DFT results

[PET-MAD-S 1.6 (machine-learned potential)] GaScN2 (space group No. 166): direction-averaged lattice contribution to the thermal conductivity at 300 K = 4.692 W/mK, 300 K lattice thermal conductivity (LTC) transverse to the c axis = 5.528 W/mK, c-axis κ_lat at 300 K = 3.022 W/mK, average κ_L at 300 K (isotopically pure) = 4.699 W/mK
[PET-MAD-S 1.6 (machine-learned potential)] GaAl3As4 (space group No. 215): direction-averaged lattice contribution to the thermal conductivity at 300 K = 44.07 W/mK, average κ_L at 300 K (isotopically pure) = 44.73 W/mK
[PET-OMat-S (machine-learned potential)] rock-salt SrSe (space group Fm-3m), -2.4% biaxial strain in the (001) plane: direction-averaged lattice contribution to the thermal conductivity at 300 K = 15.18 W/mK, 300 K lattice thermal conductivity (LTC) transverse to the c axis = 17.31 W/mK, c-axis κ_lat at 300 K = 10.92 W/mK, average κ_L at 300 K (isotopically pure) = 16.11 W/mK
[PET-OMat-S (machine-learned potential)] cubic strontium dichloride, -4.5% uniaxial strain along [111]: direction-averaged lattice contribution to the thermal conductivity at 300 K = 1.770 W/mK, 300 K lattice thermal conductivity (LTC) transverse to the c axis = 1.664 W/mK, c-axis κ_lat at 300 K = 1.982 W/mK, average κ_L at 300 K (isotopically pure) = 1.777 W/mK [experiment: unstrained SrCl2 (Fm-3m): thermal conductivity = 2.3 W/(m K) (300 K), thermal conductivity = 2.2074 W/(m K) (ceramic, 299.01 K, hot pressed with 3 vol% TiO2, corrected for TiO2 and radiation, radial heat flow)]
[PET-OMAD-S (machine-learned potential)] Na2HgO2 (space group No. 139), at 2.5 GPa: direction-averaged lattice contribution to the thermal conductivity at 300 K = 6.788 W/mK, 300 K lattice thermal conductivity (LTC) transverse to the c axis = 6.538 W/mK, c-axis κ_lat at 300 K = 7.289 W/mK, average κ_L at 300 K (isotopically pure) = 6.834 W/mK
[GGA-PBEsol] cubic diamond (carbon), at 16 GPa: direction-averaged lattice contribution to the thermal conductivity at 300 K = 2734 W/mK, average κ_L at 300 K (isotopically pure) = 3693 W/mK [experiment: C (diamond, Fd-3m) at ambient pressure: thermal conductivity = 2000 W/(m K) (293 K)]
[PET-MAD-S 1.6 (machine-learned potential)] zinc-blende carborundum, +1% biaxial strain in the (001) plane: direction-averaged lattice contribution to the thermal conductivity at 300 K = 446.5 W/mK, 300 K lattice thermal conductivity (LTC) transverse to the c axis = 452.2 W/mK, c-axis κ_lat at 300 K = 435.1 W/mK, average κ_L at 300 K (isotopically pure) = 503.8 W/mK [experiment: unstrained SiC (3C, F-43m): thermal conductivity = 5 W/(cm K) (298 K); unstrained SiC (β (3C), F-43m): thermal conductivity = 490 W/(m K) (single crystal, 300 K); unstrained SiC (β, F-43m): thermal conductivity = 4.9 W/(cm K)]
[PET-MAD-S 1.6+D3(BJ) (machine-learned potential)] wurtzite aluminium nitride, -1.5% biaxial strain in the (0001) plane: direction-averaged lattice contribution to the thermal conductivity at 300 K = 322.0 W/mK, 300 K lattice thermal conductivity (LTC) transverse to the c axis = 327.9 W/mK, c-axis κ_lat at 300 K = 310.3 W/mK, average κ_L at 300 K (isotopically pure) = 322.5 W/mK [experiment: unstrained AlN (P63mc): thermal conductivity = 285 W/(m K) (300 K); unstrained AlN (hexagonal, P63mc): thermal conductivity = 285 W/(m K); unstrained AlN (wurtzite, P63mc): thermal conductivity = 180 W/(m K) (ceramic)]
[GGA-PBEsol] rock-salt PbSe (space group Fm-3m): direction-averaged lattice contribution to the thermal conductivity at 300 K = 1.996 W/mK, average κ_L at 300 K (isotopically pure) = 2.007 W/mK [experiment: thermal conductivity = 1.7 W/(m K) (lattice part, approximate)]
[PET-MAD-S 1.6 (machine-learned potential)] rutile magnesium difluoride (space group No. 136), -1% uniaxial strain along [001]: direction-averaged lattice contribution to the thermal conductivity at 300 K = 23.33 W/mK, 300 K lattice thermal conductivity (LTC) transverse to the c axis = 19.06 W/mK, c-axis κ_lat at 300 K = 31.86 W/mK, average κ_L at 300 K (isotopically pure) = 23.70 W/mK [experiment: unstrained MgF2 (P42/mnm): thermal conductivity = 14.6 W/(m K) (Kodak Irtran 1), thermal conductivity = 21 W/(m K) (single crystal, in the basal plane), thermal conductivity = 30 W/(m K) (single crystal, along c)]
[PET-MAD-S 1.6 (machine-learned potential)] antifluorite dilithium telluride (space group No. 225): direction-averaged lattice contribution to the thermal conductivity at 300 K = 8.733 W/mK, average κ_L at 300 K (isotopically pure) = 9.509 W/mK
[GGA-PBEsol] zinc-blende SiGe, at 0.5 GPa: direction-averaged lattice contribution to the thermal conductivity at 300 K = 106.7 W/mK, average κ_L at 300 K (isotopically pure) = 145.1 W/mK
[GGA-PBEsol] zinc-blende BP (space group F-43m), -2.4% biaxial strain in the (001) plane: direction-averaged lattice contribution to the thermal conductivity at 300 K = 625.5 W/mK, 300 K lattice thermal conductivity (LTC) transverse to the c axis = 623.5 W/mK, c-axis κ_lat at 300 K = 629.4 W/mK, average κ_L at 300 K (isotopically pure) = 715.1 W/mK [experiment: unstrained BP (F-43m): thermal conductivity = 490 W/(m K), thermal conductivity = 350 W/(m K) (300 K); unstrained BP (cubic, F-43m): thermal conductivity = 500 W/(m K) (298 K)]
[PET-OMat-S+D3(BJ) (machine-learned potential)] zincite (zinc(II) oxide), +1.5% biaxial strain in the (0001) plane: direction-averaged lattice contribution to the thermal conductivity at 300 K = 44.91 W/mK, 300 K lattice thermal conductivity (LTC) transverse to the c axis = 42.68 W/mK, c-axis κ_lat at 300 K = 49.38 W/mK, average κ_L at 300 K (isotopically pure) = 49.30 W/mK [experiment: unstrained ZnO (P63mc): thermal conductivity = 0.6 W/(cm K), or 60 W/(m K), thermal conductivity = 54 W/(m K) (single crystal, along c, 300 K); unstrained ZnO (wurtzite, P63mc): thermal conductivity = 60 W/(m K) (in the basal plane)]
[PET-OMAD-S (machine-learned potential)] MgAl2O4 spinel (space group Fd-3m): direction-averaged lattice contribution to the thermal conductivity at 300 K = 30.62 W/mK, average κ_L at 300 K (isotopically pure) = 31.02 W/mK [experiment: thermal conductivity = 15.1 W/(m K) (spinel, ceramic)]
[GGA-PBEsol] zinc-blende ZnSe (space group F-43m), +0.75% biaxial strain in the (001) plane: direction-averaged lattice contribution to the thermal conductivity at 300 K = 18.54 W/mK, 300 K lattice thermal conductivity (LTC) transverse to the c axis = 18.87 W/mK, c-axis κ_lat at 300 K = 17.88 W/mK, average κ_L at 300 K (isotopically pure) = 19.51 W/mK [experiment: unstrained ZnSe (F-43m): thermal conductivity = 18 W/(m K) (polycrystal, CVD); unstrained ZnSe (cubic, F-43m): thermal conductivity = 18 W/(m K) (single crystal)]
[GGA-PBEsol] zinc-blende indium(III) phosphide (space group No. 216), at 4 GPa: direction-averaged lattice contribution to the thermal conductivity at 300 K = 53.59 W/mK, average κ_L at 300 K (isotopically pure) = 54.23 W/mK [experiment: InP (cubic, F-43m) at ambient pressure: thermal conductivity = 70 W/(m K)]
[PET-MAD-S 1.6 (machine-learned potential)] zinc-blende gallium(III) phosphide, at 1 GPa: direction-averaged lattice contribution to the thermal conductivity at 300 K = 105.2 W/mK, average κ_L at 300 K (isotopically pure) = 116.4 W/mK [experiment: GaP (F-43m) at ambient pressure: thermal conductivity = 110 W/(m K) (300 K)]
[PET-OMat-S (machine-learned potential)] GeSi3 (space group No. 156), -1.6% biaxial strain in the (0001) plane: direction-averaged lattice contribution to the thermal conductivity at 300 K = 67.50 W/mK, 300 K lattice thermal conductivity (LTC) transverse to the c axis = 73.97 W/mK, c-axis κ_lat at 300 K = 54.55 W/mK, average κ_L at 300 K (isotopically pure) = 76.48 W/mK [experiment: Si0.75Ge0.25 (alloy, amorphous): thermal conductivity = 0.76 W/(m K) (298 K, sputtered film, out-of-plane), thermal conductivity = 0.76 W/(m K) (film, differential 3-omega)]
[PET-MAD-S 1.6 (machine-learned potential)] CdAs2 (cadmium diarsenide) (space group No. 98), at 1.5 GPa: direction-averaged lattice contribution to the thermal conductivity at 300 K = 3.168 W/mK, 300 K lattice thermal conductivity (LTC) transverse to the c axis = 2.477 W/mK, c-axis κ_lat at 300 K = 4.551 W/mK, average κ_L at 300 K (isotopically pure) = 3.188 W/mK
[GGA-PBEsol] rock-salt lithium fluoride: direction-averaged lattice contribution to the thermal conductivity at 300 K = 13.99 W/mK, average κ_L at 300 K (isotopically pure) = 14.08 W/mK [experiment: thermal conductivity = 0.113 W/(cm K) (single crystal, at 273 or 293 K)]
[PET-OMAD-S (machine-learned potential)] alpha-quartz SiO2 (space group P3121), +1.2% biaxial strain in the (0001) plane: direction-averaged lattice contribution to the thermal conductivity at 300 K = 4.817 W/mK, 300 K lattice thermal conductivity (LTC) transverse to the c axis = 3.899 W/mK, c-axis κ_lat at 300 K = 6.652 W/mK, average κ_L at 300 K (isotopically pure) = 4.825 W/mK [experiment: unstrained SiO2 (low quartz, P3121): thermal conductivity = 7.5 W/(m K) (298 K, orientation average), thermal conductivity = 10 W/(m K) (single crystal, along c, 298 K); unstrained SiO2 (α-quartz, P3121): thermal conductivity = 6.5 W/(m K) (single crystal, in the basal plane)]
[PET-MAD-S 1.6 (machine-learned potential)] hawleyite (cadmium(II) sulfide): direction-averaged lattice contribution to the thermal conductivity at 300 K = 15.25 W/mK, average κ_L at 300 K (isotopically pure) = 16.08 W/mK [experiment: CdS (P63mc): thermal conductivity = 20 W/(m K) (283 K, handbook value)]
[PET-OMat-S (machine-learned potential)] wurtzite gallium(III) nitride, -1% uniaxial strain along [0001]: direction-averaged lattice contribution to the thermal conductivity at 300 K = 200.3 W/mK, 300 K lattice thermal conductivity (LTC) transverse to the c axis = 201.6 W/mK, c-axis κ_lat at 300 K = 197.8 W/mK, average κ_L at 300 K (isotopically pure) = 268.5 W/mK [experiment: GaN (P63mc): thermal conductivity = 2 W/(cm K) (single crystal, 1e+18 carriers per cm³, in the basal plane, 298 K, n-type, laser flash); unstrained GaN (P63mc): thermal conductivity = 230 W/(m K) (bulk), thermal conductivity = 200 W/(m K) (along c)]
[GGA-PBEsol] zinc-blende cadmium(II) telluride, +0.5% biaxial strain in the (001) plane: direction-averaged lattice contribution to the thermal conductivity at 300 K = 6.450 W/mK, 300 K lattice thermal conductivity (LTC) transverse to the c axis = 6.414 W/mK, c-axis κ_lat at 300 K = 6.522 W/mK, average κ_L at 300 K (isotopically pure) = 6.607 W/mK [experiment: unstrained CdTe (F-43m): thermal conductivity = 0.06 W/(cm K), or 6 W/(m K) (298 K, approximate value), thermal conductivity = 6.28 W/(m K); unstrained CdTe (zincblende, F-43m): thermal conductivity = 0.0628 W/(cm K) (approximate)]
[PET-OMAD-S (machine-learned potential)] zinc-blende ZnS (space group F-43m): direction-averaged lattice contribution to the thermal conductivity at 300 K = 46.62 W/mK, average κ_L at 300 K (isotopically pure) = 54.59 W/mK [experiment: thermal conductivity = 26.6 W/(m K) (cubic, single crystal, 298 K)]
[PET-OMAD-S (machine-learned potential)] MgZnO2 (space group No. 166), +1.5% biaxial strain in the (11-20) plane: direction-averaged lattice contribution to the thermal conductivity at 300 K = 7.839 W/mK, 300 K lattice thermal conductivity (LTC) transverse to the c axis = 8.587 W/mK, c-axis κ_lat at 300 K = 6.344 W/mK, average κ_L at 300 K (isotopically pure) = 7.982 W/mK
[PET-OMAD-S+D3(BJ) (machine-learned potential)] GeSiC2 (space group No. 160): direction-averaged lattice contribution to the thermal conductivity at 300 K = 192.9 W/mK, 300 K lattice thermal conductivity (LTC) transverse to the c axis = 223.5 W/mK, c-axis κ_lat at 300 K = 131.9 W/mK, average κ_L at 300 K (isotopically pure) = 261.9 W/mK
[PET-OMAD-S (machine-learned potential)] zinc-blende beryllium selenide (space group No. 216): direction-averaged lattice contribution to the thermal conductivity at 300 K = 111.8 W/mK, average κ_L at 300 K (isotopically pure) = 250.8 W/mK
[PET-OMAD-S (machine-learned potential)] zinc-blende BeS (space group F-43m): direction-averaged lattice contribution to the thermal conductivity at 300 K = 202.3 W/mK, average κ_L at 300 K (isotopically pure) = 224.5 W/mK
[PET-MAD-S 1.6 (machine-learned potential)] Sc3AlN4 (space group No. 187): direction-averaged lattice contribution to the thermal conductivity at 300 K = 26.10 W/mK, 300 K lattice thermal conductivity (LTC) transverse to the c axis = 18.63 W/mK, c-axis κ_lat at 300 K = 41.03 W/mK, average κ_L at 300 K (isotopically pure) = 26.10 W/mK
[PET-OMAD-S (machine-learned potential)] B3 aluminium phosphide, +3% biaxial strain in the (001) plane: direction-averaged lattice contribution to the thermal conductivity at 300 K = 78.69 W/mK, 300 K lattice thermal conductivity (LTC) transverse to the c axis = 81.19 W/mK, c-axis κ_lat at 300 K = 73.70 W/mK, average κ_L at 300 K (isotopically pure) = 78.69 W/mK [experiment: unstrained AlP (F-43m): thermal conductivity = 0.9 W/(cm K) (300 K); unstrained AlP (zincblende, F-43m): thermal conductivity = 0.9 W/(cm K), thermal conductivity = 90 W/(m K) (298 K)]